First-principles data

We ran DFT-PBEsol on RuCo2NiSi8 in Pmmm (+0.75% (001) biaxial strain) and found that its computed band gap is 0.00 eV.
We ran PET-OMAD-S (machine-learned potential) on In5NP2As2 in R3m and found that its softest optical mode frequency at q = 0 (negative if unstable) is 30.64 cm-1.
We ran DFT-PBE on BaMnPbBi in Imm2 and found that its longest Ba bond length in the first coordination shell is 4.063 Å.
When InPS4 in I-4 is calculated with DFT-PBE, the E_f is -0.38 eV/atom.
When BaTeSe in Fmmm is calculated with HSE06@PBE, the computed smallest direct gap is 1.856 eV.
When Sn2SiGeTe8 in Pmmm is calculated with DFT-PBEsol, the E_f is 0.19 eV/atom.
We ran PET-OMAD-S (machine-learned potential) on ordered Si0.5Sn0.5 in Cm and found that its volume is 26.5 Å³/atom.
We ran SevenNet-l3i5 (machine-learned potential) on ScPd4AuZn2 in R-3m and found that its c11 is 166.2 GPa, its c12 is 119.2 GPa, its c13 is 96.85 GPa, its c33 is 184.5 GPa and its c44 is 7.18 GPa.
When ordered MoS1.5Se0.5 in P3m1 is calculated with HSE06@PBE, the computed smallest direct gap is 1.660 eV.
We ran PET-OMAD-S (machine-learned potential) on LiGaC in F-43m and found that its volume is 10.0 Å³/atom.
We ran DFT (LDA) on ScNbO4 in Cmmm (shear strain of +1.2% between the [100] and [001] directions) and found that its computed band gap is 2.09 eV. Measurements on unstrained ScNbO4 (monoclinic wolframite-type, P2/c) find a band gap of 4.8 eV (powder, UV-vis diffuse reflectance).
We ran DFT (LDA) on Ba2FeTaO6 in Fm-3m and found that its maximum local spin moment is 3.832 μ_B.